| Compound | Symmetry | System | Theory | Remark | Result | experiment |
|---|---|---|---|---|---|---|
| LaY5Bi6 | C2/m | Te substituting for Bi (site 2 of 2), 1 in 18 | DFT (r2SCAN) | doubtful | density of electronic states g(E) within roughly 0.4 eV on either side of the Fermi level 0.165 states/eV per atom | - |
| CoNi | P3̄m1 | (101̄1)-oriented surface, film 6.2 angstroms in thickness | DFT (PBEsol) | - | theoretical band gap 0.00 eV | - |
| AgBa | Pnma | - | DFT (PBEsol) | - | formation energy per atom -0.24 eV atom⁻¹ | - |
| In₃O₂Sr₇ | P2/m | neutral V_Sr (site 4 of 4), supercell of 24 atoms | hybrid DFT (HSE06) | - | density of electronic states g(E) within roughly 0.4 eV on either side of the Fermi level 0.407 states/eV per atom | - |
| CaLa2Cu2Al7 | C2/m | neutral Cu-on-La antisite, 36-atom cell, from the pure elements | DFT (PBEsol) | - | formation enthalpy 2.18 eV | - |
| Ni3Ti-type Pt₃Ti | - | - | TM | - | density of electronic states g(E) within roughly 0.4 eV on either side of the Fermi level 0.530 states/eV per atom | - |
| GeHf₃N₂ | P6₃/mmc | neutral Hfᵢ, supercell of 48 atoms | optB88-vdW | - | density of electronic states g(E) within roughly 0.4 eV on either side of the Fermi level 0.338 states/eV per atom | - |
| SrCaRuCuZn6 | Cm | - | DFT (LDA) | doubtful: it includes the strain energy of another functional's geometry | formation energy per atom -0.09 eV atom⁻¹ | - |
| bixbyite manganic oxide | Ia3̄ | neutral V_Mn (site 1 of 2), supercell of 40 atoms | hybrid DFT (HSE06) | - | theoretical largest energy gap near the Fermi level 1.694 eV; theoretical energy of the lowest unoccupied state relative to the highest occupied state 1.694 eV; total spin moment ms of the cell 57 μB; maximum local spin moment 3.837 μB | Mn2O3 (Ia-3): band gap 1.4 eV (film, optical absorptance) |
| kesterite Cu2ZnGeS4 | I-4 | Bi substituting for Ge, 1 in 4 | DFT (LDA) | - | theoretical largest energy gap near the Fermi level 0.335 eV; theoretical energy of the lowest unoccupied state relative to the highest occupied state 0.000 eV | undoped Cu2ZnGeS4 (kesterite, I-4): band gap 1.85 eV (direct) |
| ordered Zn₀.₃₇₅Cd₀.₆₂₅S | Pm | - | hybrid DFT (HSE06) | - | density ρ 4.519 g/cm^3; nearest-neighbor distance averaged over all atoms 2.428 angstrom; cell length a 7.026 angstrom; unit cell dimension b 4.021 angstrom; c lattice constant 13.42 angstrom; β angle of the conventional unit cell 100.4 ° | - |
| AlIn₅Sb₆ | P4̄m2 | - | DFT (r2SCAN) | - | cell length a 4.589 angstrom; c lattice constant 19.46 angstrom | - |
| Fe₇Ir | I4/mmm | (100)-oriented surface, film 6.0 angstroms in thickness | hybrid DFT (HSE06) | doubtful | spin polarization near the Fermi level -54.10 % | - |
| mercury(II) selenide | P4₂/mnm | Cu_Hg, 1 out of 16 | TPSSh | - | total spin moment ms of the cell 1 μB; maximum local spin moment 0.119 μB | - |
| AlBaGa | P6̄m2 | (112̄0)-oriented surface, film 8.9 angstroms in thickness | PBEsol+D3(BJ) | doubtful: it includes the strain energy of another functional's geometry | specific surface energy 1.09 J m-2 | - |
| Cu3AlS4 | I-42m | neutral Al-on-Cu antisite (site 1 of 2), 40-atom cell | hybrid DFT (HSE06) | - | density of electronic states g(E) within roughly 0.4 eV on either side of the Fermi level 0.463 states/eV per atom | - |
| Co₄Cu₅Ni₄Ru | Pm | - | SevenNet-0 (machine-learned potential) | - | volume per atom 11.5 Å3/atom | - |
| Sr2PdZn | R3m | - | DFT (PBEsol) | doubtful | Fermi velocity averaged over the Fermi surface 4.336 10⁵ m/s | - |
| Al₂Co₃Nb₄Ni₃ | Pm | - | DFT (PBEsol) | - | bulk modulus K 216 GPa | - |
| CaGaPt₂Si | P4/nmm | (100)-oriented surface, film 6.2 angstroms in thickness | hybrid DFT (HSE06) | doubtful: it includes the strain energy of another functional's geometry | specific surface energy 1.04 J m-2 | - |
| YPdSn | P31m | - | optB88-vdW | - | density of electronic states g(E) within roughly 0.4 eV on either side of the Fermi level 0.420 states/eV per atom | - |
| La5Ru2Ga | Fmmm | Y substituting for La (site 1 of 3), 1 in 20 | PET-OMat-S (machine-learned potential) | - | ΔE_sub -0.10 eV | - |
| Ag2SnSe2Te | Cmc21 | - | DFT (PBEsol) | - | shear modulus (VRH average) 12.66 GPa; VRH-averaged elastic modulus E 34.96 GPa; Poisson's ratio (Hill) 0.381; polycrystalline longitudinal elastic wave velocity vl 3.314 km s⁻¹; speed of sound (shear waves, polycrystal) 1.455 km s⁻¹; Debye characteristic temperature from elastic data 159.8 K | - |
| NiPtRh₆ | Cmmm | - | PET-OMat-S (machine-learned potential) | - | volume per atom 13.9 Å3/atom | - |
| CoGeLi₂S₄ | Pc | Cu_Co, 1 out of 4 | DFT (r2SCAN) | - | total spin moment ms of the cell 10 μB; maximum local spin moment 2.421 μB | - |
| SrRuO3 | P63/mmc | - | hybrid DFT (HSE06) | - | theoretical band gap 0.00 eV | SrRuO3 (Pnma): band gap 0 eV (a metal, no gap) |
| GeInO₃ | P3̄1m | (101̄0)-oriented surface, film 4.6 angstroms in thickness | DFT (LDA) | - | ionisation energy 5.68 eV | - |
| Cu₁₀SrZr | Pmmm | neutral V_Cu (site 4 of 5), supercell size: 24 atoms, reference: pure elements | r2SCAN+rVV10 | - | formation enthalpy 0.92 eV | - |
| BaCoO₂ | P3₁21 | (101̄0)-oriented surface, film 16.4 angstroms in thickness | PBEsol+DMFT | - | largest screened d-shell local moment in the paramagnetic phase 2.850 μB; largest equal-time local magnetic moment of any d shell 2.881 μB | - |
| Ca₂CuGe₃Ni₄ | P4̄m2 | neutral Ni_Ge (4-fold site), supercell size: 30 atoms, reference: pure elements | DFT (PBEsol) | - | formation enthalpy 1.54 eV | - |
| ordered Sn₀.₂₅Ge₀.₇₅Te | R3m | Hg_Ge, 1 out of 12 | SevenNet-0 (machine-learned potential) | - | ΔE_sub 0.09 eV | - |
| Fe₃In₂Ni₃Pt₈ | Fmm2 | - | DFT (PBEsol) | - | magnetic moment per atom 0.80 Bohr magnetons per atom | - |